First-principles data

Measurements on SiO2 (amorphous) at ambient pressure find a shear modulus of 30 GPa (quartz fiber), a Poisson's ratio of 0.17 and a longitudinal speed of sound of 6.02 km/s (290 K). Measurements on SiO2 (amorphous, fused quartz) at ambient pressure find a Young's modulus of 73 GPa and a transverse speed of sound of 3.72 km/s (318 K, hypersonic, specimen A, Brillouin scattering). r2SCAN gives silica (SiO2) (C222_1, No. 20) (at 4 GPa) a shear modulus (Hill average) of 22.14 GPa, a Young's modulus (Hill average) of 56.37 GPa, a Poisson's ratio (Hill average) of 0.273, a longitudinal speed of sound in a polycrystal of 5.249 km/s and a transverse speed of sound in a polycrystal of 2.934 km/s.
SevenNet-l3i5 (machine-learned potential) predicts that Rh2CuAl (P4/mmm, No. 123) has a shear modulus (Hill average) of 75.62 GPa, a Young's modulus (Hill average) of 199.0 GPa, an elastic constant C11 of 318.3 GPa, an elastic constant C12 of 85.86 GPa, an elastic constant C13 of 153.6 GPa and an elastic constant C33 of 208.8 GPa.
SevenNet-l3i5 (machine-learned potential) predicts that Sr2FeO2Cl2 (I4/mmm) has a shear modulus (Hill average) of 26.04 GPa, a Young's modulus (Hill average) of 66.78 GPa, an elastic constant C11 of 120.6 GPa, an elastic constant C12 of 65.72 GPa, an elastic constant C13 of 26.31 GPa and an elastic constant C33 of 49.64 GPa.
PET-MAD-S 1.6 (machine-learned potential) predicts that RbKP2F8 (C2) has a shear modulus (Hill average) of 3.62 GPa, a Young's modulus (Hill average) of 10.16 GPa, a Poisson's ratio (Hill average) of 0.402, a longitudinal speed of sound in a polycrystal of 2.834 km/s, a transverse speed of sound in a polycrystal of 1.149 km/s and an elastic Debye temperature of 150.4 K.
PET-OMAD-S (machine-learned potential) predicts that W3NbSi8 (P4/mmm, No. 123) has a shear modulus (Hill average) of 152.6 GPa, a Young's modulus (Hill average) of 364.9 GPa, an elastic constant C11 of 351.4 GPa, an elastic constant C12 of 123.8 GPa, an elastic constant C13 of 99.15 GPa and an elastic constant C33 of 455.7 GPa.
PET-MAD-S 1.6 (machine-learned potential) predicts that LiInGeF6 (P312, No. 149) has a shear modulus (Hill average) of 11.51 GPa, a Young's modulus (Hill average) of 30.70 GPa, an elastic constant C11 of 49.56 GPa, an elastic constant C12 of 22.14 GPa, an elastic constant C13 of 19.85 GPa and an elastic constant C33 of 53.48 GPa.
MACE-MPA-0 (machine-learned potential) predicts that CrMo2Si (Ama2, No. 40) has a shear modulus (Hill average) of 114.4 GPa, a Young's modulus (Hill average) of 296.7 GPa, a highest zone-centre vibration of the computed cell of 307.0 cm⁻¹, an energy of mixing from Mo3Si and Cr3Si in the Pm-3n structure of 53.21 meV/atom, a Poisson's ratio (Hill average) of 0.297 and a longitudinal speed of sound in a polycrystal of 7.000 km/s.
PET-OMat-S (machine-learned potential) predicts that In4P2AsSb (R3m, No. 160) has a shear modulus (Hill average) of 23.76 GPa, a Young's modulus (Hill average) of 61.02 GPa, an elastic constant C11 of 80.39 GPa, an elastic constant C12 of 29.93 GPa, an elastic constant C13 of 27.63 GPa and an elastic constant C33 of 93.17 GPa.
MACE-MPA-0 (machine-learned potential) predicts that Mg2AlIn3O8 (R-3m) has a shear modulus (Hill average) of 64.16 GPa, a Young's modulus (Hill average) of 166.9 GPa, an elastic constant C11 of 230.6 GPa, an elastic constant C12 of 100.2 GPa, an elastic constant C13 of 83.83 GPa and an elastic constant C33 of 261.9 GPa.
MACE-MPA-0+D3(BJ) (machine-learned potential) predicts that RbNa2OCl (P4/mbm, No. 127) (remark: doubtful) has a shear modulus (Hill average) of 23.05 GPa, a Young's modulus (Hill average) of 57.36 GPa, a highest zone-centre vibration of the computed cell of 361.8 cm⁻¹, a Poisson's ratio (Hill average) of 0.244, a longitudinal speed of sound in a polycrystal of 5.095 km/s and a transverse speed of sound in a polycrystal of 2.963 km/s.
PET-OMat-S (machine-learned potential) gives RbNaMg2Sb2 (P4mm, No. 99) a shear modulus (Hill average) of 9.57 GPa, a Young's modulus (Hill average) of 23.71 GPa, an elastic constant C11 of 49.92 GPa, an elastic constant C12 of 6.93 GPa, an elastic constant C13 of 9.27 GPa and an elastic constant C33 of 12.70 GPa.
PET-OMAD-S (machine-learned potential) predicts that LiGaSnS4 (I-4, No. 82) has a shear modulus (Hill average) of 14.45 GPa, a Young's modulus (Hill average) of 36.35 GPa, an elastic constant C11 of 35.99 GPa, an elastic constant C12 of 10.69 GPa, an elastic constant C13 of 25.93 GPa and an elastic constant C33 of 46.58 GPa.
PET-OMat-S (machine-learned potential) predicts that RhAg2Zn4 (I4/mmm, No. 139) has a shear modulus (Hill average) of 42.50 GPa, a Young's modulus (Hill average) of 111.5 GPa, an elastic constant C11 of 159.7 GPa, an elastic constant C12 of 53.33 GPa, an elastic constant C13 of 82.74 GPa and an elastic constant C33 of 132.4 GPa.
MACE-MPA-0 (machine-learned potential) gives Na2TlInBr4 (P2/m, No. 10) a shear modulus (Hill average) of 7.34 GPa, a Young's modulus (Hill average) of 19.28 GPa, a Poisson's ratio (Hill average) of 0.314, a longitudinal speed of sound in a polycrystal of 2.514 km/s, a transverse speed of sound in a polycrystal of 1.309 km/s and an elastic Debye temperature of 135.7 K.
MACE-MPA-0 (machine-learned potential) predicts that K2TaRuO6 (Fm-3m) has a shear modulus (Hill average) of 85.51 GPa, a Young's modulus (Hill average) of 218.9 GPa, an elastic constant C11 of 322.9 GPa, an elastic constant C12 of 87.66 GPa, an elastic constant C44 of 68.94 GPa and a Poisson's ratio (Hill average) of 0.280.
MACE-MPA-0 (machine-learned potential) gives Mg3ZnGe8 (R-3m) a shear modulus (Hill average) of 15.95 GPa, a Young's modulus (Hill average) of 43.50 GPa, an elastic constant C11 of 77.48 GPa, an elastic constant C12 of 35.34 GPa, an elastic constant C13 of 44.42 GPa and an elastic constant C33 of 74.79 GPa.
PET-OMAD-S (machine-learned potential) predicts that MgZnSe2 (I-42d, No. 122) has a shear modulus (Hill average) of 19.22 GPa, a Young's modulus (Hill average) of 51.45 GPa, an energy relative to the P-4m2 structure of -4.19 meV/atom, a Poisson's ratio (Hill average) of 0.339, a longitudinal speed of sound in a polycrystal of 4.307 km/s and a transverse speed of sound in a polycrystal of 2.128 km/s.
PBEsol predicts that CuAuZnGeS4 (I-4, No. 82) has a shear modulus (Hill average) of 24.85 GPa, a Young's modulus (Hill average) of 67.70 GPa, an elastic constant C11 of 105.1 GPa, an elastic constant C12 of 68.41 GPa, an elastic constant C13 of 70.91 GPa and an elastic constant C33 of 107.1 GPa.
MACE-MPA-0 (machine-learned potential) gives MnNi5 (Cmmm, No. 65) a shear modulus (Hill average) of 91.13 GPa, a Young's modulus (Hill average) of 234.6 GPa, a Poisson's ratio (Hill average) of 0.287, a longitudinal speed of sound in a polycrystal of 5.970 km/s, a transverse speed of sound in a polycrystal of 3.262 km/s and an elastic Debye temperature of 483.2 K.
PBEsol predicts that Ga4AlSb5 (Imm2, No. 44) has a shear modulus (Hill average) of 30.94 GPa, a Young's modulus (Hill average) of 77.50 GPa, a Poisson's ratio (Hill average) of 0.253, a Vickers hardness (empirical estimate) of 4.672 GPa and a longitudinal speed of sound in a polycrystal of 4.199 km/s.
MACE-MPA-0+D3(BJ) (machine-learned potential) gives Ba4Tl3InBi3As (Cm, No. 8) a shear modulus (Hill average) of 16.13 GPa, a Young's modulus (Hill average) of 41.02 GPa, a highest zone-centre vibration of the computed cell of 122.6 cm⁻¹, an energy of mixing from Ba4Tl3InAs4 and Ba4Tl3InBi4 in the Cm structure of 8.221 meV/atom, a Poisson's ratio (Hill average) of 0.272 and a longitudinal speed of sound in a polycrystal of 2.649 km/s.
PET-OMat-S (machine-learned potential) predicts that La2Cu4Zn3Hg (C222, No. 21) has a shear modulus (Hill average) of 16.00 GPa, a Young's modulus (Hill average) of 44.73 GPa, a highest zone-centre vibration of the computed cell of 203.1 cm⁻¹, an energy of mixing from LaCu2Zn2 and LaCu2Hg2 in the I4/mmm structure of 2.626 meV/atom, a Poisson's ratio (Hill average) of 0.398 and a longitudinal speed of sound in a polycrystal of 3.435 km/s.
Stillinger-Weber (force field) predicts that Hg7Se3Te4 (R3m, No. 160) has a shear modulus (Hill average) of 15.82 GPa, a Young's modulus (Hill average) of 42.57 GPa, an elastic constant C11 of 69.02 GPa, an elastic constant C12 of 35.62 GPa, an elastic constant C13 of 32.92 GPa and an elastic constant C33 of 71.56 GPa.
SevenNet-0 (machine-learned potential) predicts that InGa3SbAs3 (Pm, No. 6) has a shear modulus (Hill average) of 20.28 GPa, a Young's modulus (Hill average) of 53.28 GPa, a highest zone-centre vibration of the computed cell of 216.0 cm⁻¹, an energy of mixing from InGa3As4 and InGa3Sb4 in the Pmm2 structure of 9.552 meV/atom, a Poisson's ratio (Hill average) of 0.314 and a Vickers hardness (empirical estimate) of 3.062 GPa.
SevenNet-l3i5 (machine-learned potential) predicts that Be6S5O (P31m, No. 157) has a shear modulus (Hill average) of 55.83 GPa, a Young's modulus (Hill average) of 141.6 GPa, a highest zone-centre vibration of the computed cell of 642.9 cm⁻¹, an energy of mixing from BeO and BeS in the P63mc structure of 91.56 meV/atom, a Poisson's ratio (Hill average) of 0.268 and a longitudinal speed of sound in a polycrystal of 8.530 km/s.
PBEsol gives K2Ba2AsP (P-4m2, No. 115) a shear modulus (Hill average) of 11.88 GPa, a Young's modulus (Hill average) of 30.80 GPa, an elastic constant C11 of 40.22 GPa, an elastic constant C12 of 21.37 GPa and an elastic constant C13 of 14.02 GPa.
PET-OMat-S (machine-learned potential) gives Sc2SeS (R3m) a shear modulus (Hill average) of 53.65 GPa, a Young's modulus (Hill average) of 133.9 GPa, an elastic constant C11 of 146.6 GPa, an elastic constant C12 of 48.01 GPa, an elastic constant C13 of 60.26 GPa and an elastic constant C33 of 169.7 GPa.
PET-OMAD-S (machine-learned potential) predicts that TiHf2CN2 (I4mm) has a shear modulus (Hill average) of 166.0 GPa, a Young's modulus (Hill average) of 406.7 GPa, an elastic constant C11 of 458.6 GPa, an elastic constant C12 of 181.3 GPa, an elastic constant C13 of 96.60 GPa and an elastic constant C33 of 554.0 GPa.
PET-MAD-S 1.6+D3(BJ) (machine-learned potential) gives Sn5SiAs6 (Cm) a shear modulus (Hill average) of 20.89 GPa, a Young's modulus (Hill average) of 51.19 GPa and a Poisson's ratio (Hill average) of 0.225.
PET-OMAD-S (machine-learned potential) predicts that WTi2Al (P4_2/mmc, No. 131) has a shear modulus (Hill average) of 62.80 GPa, a Young's modulus (Hill average) of 165.1 GPa, an elastic constant C11 of 252.5 GPa, an elastic constant C12 of 99.65 GPa, an elastic constant C13 of 83.22 GPa and an elastic constant C33 of 297.6 GPa.
Measurements on Bi2Te3 (R-3m) find a shear modulus of 18 GPa (polycrystal, 300 K, resonant ultrasound) and a Young's modulus of 47 GPa (polycrystal, 300 K, resonant ultrasound). PBEsol predicts that bismuth telluride (Bi2Te3) (R-3c, No. 167) has a shear modulus (Hill average) of 7.70 GPa, a Young's modulus (Hill average) of 21.73 GPa, an elastic constant C11 of 50.96 GPa, an elastic constant C12 of 36.91 GPa and an elastic constant C13 of 36.54 GPa.
MACE-MPA-0 (machine-learned potential) predicts that HfTa3C2As2 (P3m1, No. 156) has a shear modulus (Hill average) of 105.0 GPa, a Young's modulus (Hill average) of 272.5 GPa, an elastic constant C11 of 346.1 GPa, an elastic constant C12 of 146.1 GPa, an elastic constant C13 of 174.2 GPa and an elastic constant C33 of 338.3 GPa.